Computed values

With PET-OMat-S (machine-learned potential), we obtain for BaCuZn2 [#63] (+1.5% uniaxial strain along [100]) a V/N of 23.4 Å^3/atom. When C19H14F6N2 (P-1) at ambient pressure is measured, the volume is 10.38 Å³/atom (90 K, diffraction). Calculations on C19H14F6N2 [#2] (at 0.5 GPa) with r2SCAN+D3(BJ) (remark: doubtful: the cell isn't fully relaxed) yield a V/N of 9.6 Å^3/atom. Calculations on Hf2OsAl3 [#194] with rSCAN yield a V/N of 16.6 Å^3/atom. Calculations on ZrVCu2Pb4 [#99] with SOGGA yield a V/N of 20.3 Å^3/atom.